First-principles data

1. Hf-Rh-Cu-Zn compound HfRhCuZn (I$\bar{4}$m2): HSE calculated band gap 0.00 eV
2. Li$_{2}$CaMgBr$_{4}$Cl$_{2}$ (P1), +2% uniaxial strain along [010]: GLLB-SC calculated band gap 7.99 eV
3. MgCd2ZnTe4 (Pmm2): GW (G₀W₀@HSE06) calculated band gap 2.37 eV
4. tetradymite (Bi2Te2S) (R-3m), +1.2% shear strain between [11-20] and [0001]: B3LYP calculated band gap 1.15 eV; vs experiment: unstrained Bi2Te2S (R-3m): band gap = 0.22 eV (polycrystal, from the Seebeck coefficient against temperature)
5. PtAu5 (Cmmm), -3.6% biaxial strain in the (100) plane: HSE calculated band gap 0.00 eV
6. scandium indium selenide (ScInSe$_{3}$) (P2$_{1}$/m): HSE calculated band gap 2.06 eV
7. nickel germanide (Ni$_{2}$Ge) (Pmmn): r2SCAN+rVV10 calculated band gap 0.00 eV
8. vanadium niobium carbide (VNbC$_{2}$) (P$\bar{6}$m2): HSE calculated band gap 0.00 eV
9. Si$_{5}$CGe$_{4}$ (I$\bar{4}$m2), at 12 GPa: HSE calculated band gap 0.00 eV
10. In$_{3}$BNSb$_{3}$ (R3m): AM05 calculated band gap 0.00 eV
11. strontium yttrium scandium telluride (SrYScTe$_{4}$) (P2/m), +1.6% biaxial strain in the (001) plane: DD-RSH-CAM calculated band gap 1.62 eV
12. rubidium potassium iodide (Rb$_{2}$KI$_{3}$) (P$\bar{3}$m1): HSE calculated band gap 4.80 eV
13. Ga$_{3}$AlP$_{2}$As$_{2}$ (Amm2): r2SCAN0 calculated band gap 2.80 eV
14. zinc indium tin oxide (ZnIn$_{2}$SnO$_{6}$) (R3), +2.4% uniaxial strain along [0001]: v2-sregTM calculated band gap 1.47 eV
15. CsKSbH (P3m1): B1WC calculated band gap 1.86 eV
16. CdBe$_{4}$S$_{4}$Se (R3m): HSE calculated band gap 1.80 eV